At the optB86b-vdW level, Pt3Al [Pm-3m] (+1.6% biaxial strain in the (110) plane) shows a volume of 15 Å³ per atom.

At the DFT (PBEsol) level, hexagonal Fr₃OBr [P6₃/mmc] shows a mean electron mass of 0.26 electron masses.

According to r2SCAN+D3(BJ)-ATM+SOC, tetragonal Ta₂GeSi₃ [P4/nmm] (same cell size and shape as W₂GeSi₃) has a density of states within about 0.4 eV of the Fermi level of 0.248 states/eV per atom.

According to DFT-LDA, 3C-SiC [F-43m] (+1.5% shear strain between [110] and [001]) has an energy relative to the unstrained cell of 1.813 meV/atom and a shear stress of 3.774 GPa.

According to rev-vdW-DF2, rhombohedral Cs₃Au₃P₂ [R3̄m] has a lowest optical phonon at the zone centre (negative if imaginary) of 36.74 cm⁻¹.

At the r2SCAN meta-GGA level, NaGaH4 [F-43m] shows a density of 1.974 g/cm³, a mean distance to the nearest neighbour of 1.782 Å, a lattice constant a of 6.879 Å and a mean distance from the Na site to its 12 nearest neighbours of 2.839 Å.

At the DFT (PBEsol) level, MgHg4S3Te2 [R3m] (remark: without LO-TO splitting) shows a top optical phonon of 281 cm⁻¹.

At the r2SCAN meta-GGA level, tetragonal Sr₂Cr₂OTe₂F₂ [I4/mmm] (at p = 12 GPa) shows a volume of 17 Å³ per atom.

At the r2SCAN+D3(BJ) level, CaI2 [R-3m] shows a calculated smallest direct gap of 4.567 eV.

According to r2SCAN meta-GGA, tetragonal InGeS [P4/nmm] has a volume of 21 Å³ per atom.

At the vdW-DF-cx level, hexagonal Li₃Lu₃Zn₂Ag [P6̄2m] (remark: doubtful: it includes the strain energy of another functional's geometry) shows an energy of formation of -0.1 eV per atom.

According to DFT (PBEsol), monoclinic Cd₃ZnSe₄ [Cm] has a volume of 27 Å³ per atom.

According to DFT-LDA, rhombohedral barium titanate [R3m] has a volume of 12 Å³ per atom. In experiments on BaTiO3 (R3m), the volume is 12.84 Å³/atom (diffraction).

According to HSE06 hybrid DFT, triclinic TiNbNi₈Ga₂ [P1̄] has a calculated band gap of 0.0 eV.

At the HSE06 hybrid DFT level, tetragonal Mg₂ZnCdS₄ [I4̄] shows a calculated band gap of 3.5 eV.

At the vdW-DF level, trigonal Mg₂Al₂Te₄Se [P3̄m1] shows a volume of 31 Å³ per atom.

According to HSE06 hybrid DFT, rhombohedral Ga₂Al₅As₂Sb₅ [R3m] (+1.2% strain applied along the [0001] axis) has a lattice constant a of 4.250 Å, a lattice constant c of 74.01 Å, a density of 4.446 g/cm³, a mean distance to the nearest neighbour of 2.582 Å, a shortest distance from Ga to its first shell of neighbours of 2.488 Å and a longest distance from Ga to its first shell of neighbours of 2.666 Å.

At the MACE-MPA-0 (machine-learned potential) level, rhombohedral TiNbP₂ [R3m] shows an elastic constant C44 of 130.6 GPa, a Poisson's ratio (Hill average) of 0.224, a longitudinal speed of sound in a polycrystal of 6.980 km/s, a transverse speed of sound in a polycrystal of 4.162 km/s and an elastic Debye temperature of 551.7 K.

At the DFT-LDA level, monoclinic Cu₂InScO₄ [C2/m] shows an energy of formation of -1.9 eV per atom.

At the DFT (PBEsol) level, tetragonal SrPdAuAg [I4̄m2] shows a resistivity times mean free path, ρλ (mean over directions) of 17.17 10⁻¹⁶ Ω m², a resistivity times mean free path, ρλ (in the basal plane) of 17.54 10⁻¹⁶ Ω m², a resistivity times mean free path, ρλ (along c) of 16.49 10⁻¹⁶ Ω m², a Poisson's ratio (Hill average) of 0.374, a longitudinal speed of sound in a polycrystal of 3.277 km/s and a transverse speed of sound in a polycrystal of 1.471 km/s.

According to HSEsol, orthorhombic MgTiZnGa [Pmmm] has a density of states within about 0.2 eV of the Fermi level of 0.327 states/eV per atom and a mean Fermi velocity of 5.737 10⁵ m/s.

At the DFT (PBEsol) level, tetragonal BaPdPbSi₂ [I4mm] (same cell size and shape as BaPdGeSi₂) (remark: without LO-TO splitting) shows a top optical phonon of 352 cm⁻¹.

According to RPA@r2SCAN, cubic RbKNaAs [F4̄3m] (remark: doubtful: it includes the strain energy of another functional's geometry) has an energy of formation of -0.4 eV per atom.

At the HSE06 hybrid DFT level, hexagonal TiMoAlN [P6̄m2] shows a calculated band gap of 0.0 eV.